With MACE-MPA-0+D3(BJ) (machine-learned potential), we obtain for SnHgZnTe3 (space group Cm) (remark: without LO-TO splitting) an ω$_{max}$(Γ) of 176 cm⁻¹.
With PET-OMat-S (machine-learned potential), we obtain for HfSi (space group Cmmm, orthorhombic) (on the lattice of TiSi) (remark: without LO-TO splitting) an ω$_{max}$(Γ) of 408 cm⁻¹.
Calculations on hcp Zr (-2.4% biaxial strain in the (0001) plane) with ADP (force field) (remark: without LO-TO splitting) yield an ω$_{max}$(Γ) of 175 cm⁻¹.
Calculations on MoNiP$_2$ (space group P6$_3$/mmc, hexagonal) (-1.2% uniaxial strain along [0001]) with PBE (remark: without LO-TO splitting) yield an ω$_{max}$(Γ) of 385 cm⁻¹.
With r2SCAN, we obtain for AlN (space group Fm-3m) (-0.8% biaxial strain in the (111) plane) (remark: without LO-TO splitting) an ω$_{max}$(Γ) of 495 cm⁻¹. Experimentally, AlN (F-43m) has a highest zone-centre phonon of 646 cm⁻¹ (film, infrared spectroscopic ellipsometry).
With PBEsol, we obtain for Al$_4$InN$_5$ (space group R$\bar{3}$m, rhombohedral) (remark: without LO-TO splitting) an ω$_{max}$(Γ) of 786 cm⁻¹.
Calculations on a two-dimensional (2D) nanosheet of FeSe (-1% uniaxial strain along a shortest lattice vector) with MACE-MPA-0 (machine-learned potential) (remark: without LO-TO splitting) yield an ω$_{max}$(Γ) of 279 cm⁻¹.
With MACE-MPA-0 (machine-learned potential), we obtain for AlCuLa$_4$O$_8$ (space group C2/m, monoclinic) (remark: without LO-TO splitting) an ω$_{max}$(Γ) of 641 cm⁻¹.